Simulation summary

## Ni2AsSb [P-6m2]
MACE-MPA-0 (machine-learned potential) results
lowest optical phonon at the zone centre (negative if imaginary): 116.7 cm⁻¹

## Sn3SiO8 [R-3]
DFT (PBE) results
lowest optical phonon at the zone centre (negative if imaginary): 90.43 cm⁻¹

## LaIrSi3 [I4mm]
DFT (r2SCAN) results
lowest optical phonon at the zone centre (negative if imaginary): 115.5 cm⁻¹

## Al3Rh [Pm-3m], uniaxial strain ∥ [111]: -2%
PET-OMat-S (machine-learned potential) results
lowest optical phonon at the zone centre (negative if imaginary): 116.9 cm⁻¹

## AlPO4 [I-4]
DFT (PBEsol) results
lowest optical phonon at the zone centre (negative if imaginary): 116.6 cm⁻¹
mean electronic relative permittivity: 2.171
long-wavelength refractive index (mean over directions): 1.473
birefringence (extraordinary less ordinary index): 0.004
measured: AlPO4 (P3221): electronic permittivity = 2.35 (along c, optical value quoted from Weber's handbook); AlPO4 (berlinite, P3121): refractive index = 1.524 (at 589 nm)

## Ti2SiSn [Pmmm]
PET-OMat-S (machine-learned potential) results
lowest optical phonon at the zone centre (negative if imaginary): 34.98 cm⁻¹

## NbSiC2 [P6_3mc]
PET-OMAD-S (machine-learned potential) results
lowest optical phonon at the zone centre (negative if imaginary): 44.96 cm⁻¹

## SnTiSSe3, 2D form, uniaxial ε = -2% along the shortest lattice translation
DFT (PBE) results
lowest optical phonon at the zone centre (negative if imaginary): 53.59 cm⁻¹

## GaGeInO4 [R3m]
DFT (r2SCAN) results
lowest optical phonon at the zone centre (negative if imaginary): 49.31 cm⁻¹

## rock-salt CaO [Fm-3m], +3% biaxial strain in the (001) plane, other dimensions held
PBEsol+D4 results
lowest optical phonon at the zone centre (negative if imaginary): 209.9 cm⁻¹
mean electronic relative permittivity: 3.837
measured: unstrained CaO (Fm-3m): electronic permittivity = 3.27

## Co2AgCu [P2/m]
PET-OMat-S (machine-learned potential) results
lowest optical phonon at the zone centre (negative if imaginary): 71.96 cm⁻¹

## Ti2N2O [Cmc2_1]
DFT (PBE) results
lowest optical phonon at the zone centre (negative if imaginary): 114.0 cm⁻¹

## MoSiC2 [P3m1]
DFT (r2SCAN) results
lowest optical phonon at the zone centre (negative if imaginary): 165.8 cm⁻¹

## hcp Fe, (10-10) plane strained biaxially by +1.5%
EAM (force field) results
lowest optical phonon at the zone centre (negative if imaginary): 78.14 cm⁻¹

## AlCd2O4 [Fd-3m]
PET-OMat-S (machine-learned potential) results
lowest optical phonon at the zone centre (negative if imaginary): 65.38 cm⁻¹

## TiHfCN [P4/mmm]
PET-OMAD-S (machine-learned potential) results
lowest optical phonon at the zone centre (negative if imaginary): 220.9 cm⁻¹

## GeC5 [P3m1], (0001) plane strained biaxially by -1.2%
DFT (PBEsol) results
lowest optical phonon at the zone centre (negative if imaginary): 225.4 cm⁻¹
mean electronic relative permittivity: 7.410
long-wavelength refractive index (mean over directions): 2.722
birefringence (extraordinary less ordinary index): 0.058

## half-Heusler FeNbSb
DFT (r2SCAN) results
lowest optical phonon at the zone centre (negative if imaginary): 209.0 cm⁻¹

## ZnSiN2 [R3m], -2.4% biaxial strain parallel to (0001), zero out-of-plane strain
DFT (PBEsol) results
lowest optical phonon at the zone centre (negative if imaginary): 156.7 cm⁻¹

## Ga2AlAs2Sb [Cm]
PET-OMAD-S+D3(BJ) (machine-learned potential) results
lowest optical phonon at the zone centre (negative if imaginary): 63.16 cm⁻¹

## antifluorite PbMg2
PET-OMat-S (machine-learned potential) results
lowest optical phonon at the zone centre (negative if imaginary): 160.4 cm⁻¹

## InScN2 [P3m1], (0001) plane strained biaxially by -3%
DFT (PBEsol) results
lowest optical phonon at the zone centre (negative if imaginary): 105.0 cm⁻¹
mean electronic relative permittivity: 6.786

## InAlAsSb [Pmm2], +2.4% uniaxial strain along [001]
MACE-MPA-0+D3(BJ) (machine-learned potential) results
lowest optical phonon at the zone centre (negative if imaginary): 53.04 cm⁻¹

## ZnMgO2 [P3m1], +3% biaxial strain parallel to (0001), zero out-of-plane strain
DFT (LDA) results
lowest optical phonon at the zone centre (negative if imaginary): 140.6 cm⁻¹
mean electronic relative permittivity: 3.871
long-wavelength refractive index (mean over directions): 1.968